When hexagonal ScNbBe2Si2 (scandium niobium beryllium silicide) (space group P-6m2) (NSP calculation) is calculated with r2SCAN, the bulk modulus K is 135 GPa.

We ran r2SCAN on tetragonal Fe3GeN (space group I4/mcm) (NSP calculation) and found that its bulk modulus K is 273 GPa.

When hexagonal BeAl3B5 (beryllium aluminum boride) (space group P-62m) is calculated with PBE, the bulk modulus K is 164 GPa.

We ran PBE on orthorhombic TmNiAl2 intermetallic (space group Cmcm) and found that its bulk modulus K is 97 GPa.

When cubic MgTi3N (magnesium titanium nitride) (space group Pm-3m) is calculated with r2SCAN, the bulk modulus K is 149 GPa.

When tetragonal MgCoSi (magnesium cobalt silicide) (space group P4/nmm) is calculated with r2SCAN, the bulk modulus K is 112 GPa.

We ran r2SCAN on tetragonal Li2Ag7Al3 intermetallic (space group I4/mmm) and found that its bulk modulus K is 90 GPa.

We ran r2SCAN on MgNi2F6 (space group P42/mnm) and found that its bulk modulus K is 119 GPa.

When CrNbO4 (space group Imma) is calculated with r2SCAN+U, the bulk modulus K is 180 GPa. Experimentally, CrNbO4 (alloy, P42/mnm) has a bulk modulus of 180 GPa.

We ran r2SCAN+rVV10 on monoclinic NaMo3O6 (sodium molybdenum oxide) (space group P2_1/m) and found that its bulk modulus K is 88 GPa.

We ran r2SCAN+rVV10 on Th2ScH6 (space group Immm) and found that its bulk modulus K is 94 GPa.

We ran r2SCAN on HfFe2Ge2 (space group I4/mmm) and found that its bulk modulus K is 147 GPa.